Formula; Space group; System; Theory; Remark; Result; experiment
ordered AlSe₀.₅S₀.₅; R3m; -; PET-MAD-S 1.6+D3(BJ) (machine-learned potential); -; bulk modulus 41 GPa; -
InGaO3; R32; -; DFT-PBE; without LO-TO splitting; top optical phonon 598 cm-1; -
rocksalt columbium carbide; Fm3̄m; -; DFT-r2SCAN; -; energy of formation -0.7 eV/atom; formation enthalpy -140.45 kJ/mol (298 K)
C40 chromium disilicide; -; +1.2% uniaxial strain along [0001]; DFT-PBEsol; without LO-TO splitting; top optical phonon 475 cm-1; CrSi2 (P6222): highest zone-centre phonon 456 cm⁻¹ (the highest Raman-active mode, at 295 K, by Raman spectroscopy, on a single crystal)
TaNbO₅; Pm; +1.5% uniaxial strain along [001]; HSE06@PBE; -; calculated band gap 3.7 eV; -
Fe₄Ni; R3̄m; at 4.5 GPa; DFT-PBE; doubtful; net moment 1.3 μB/atom; Fe0.8Ni0.2 (alloy) at ambient pressure: saturation moment per atom 2.22 μB
Sr₂NbPbO₆; P4/mmm; -; DFT-PBEsol; -; volume 15 Å³/atom; -
GaAlP2; Cm; -; mBJ; -; hole mass (harmonic mean over directions) 0.424 m_e; -